First-principles data

Y₄As₃(011̄8) slab in R3̄m by r²SCAN → work function 3.44 eV
stannous sulfate (SnSO₄) in Pnma by r2SCAN+rVV10 → bulk modulus 30 GPa
NiAs-type nickel antimonide by r²SCAN (remark: with most of the surface rearranged) → mean surface energy of the equilibrium shape 0.906 J/m², share of the equilibrium shape on its main form of face 43 %, flatness of the equilibrium shape 1, elongation of the equilibrium shape 1.12, sphericity of the equilibrium shape 0.95, formation energy of a 5 nm particle -0.133 eV per atom
Nb₂CuSi₂ in P4/mbm by r²SCAN → bulk modulus 185 GPa
PdSbTe in P2₁3 by r2SCAN+rVV10 → volume 23.7 Å³ per atom; vs experiment: volume 23.27 Å³/atom (diffraction)
Zr₂B in I4/m by r²SCAN → shear modulus 59 GPa, Young's modulus 155 GPa
CsHgBi(112̄0) slab in P6₃/mmc by RPBE → surface energy 0.12 J/m²
Hf₅Si₄ in P4₁2₁2, Alᵢ by r²SCAN (remark: with one Si atom pushed out of its site, with the framework broken) → binding energy of one added Al atom -2.83 eV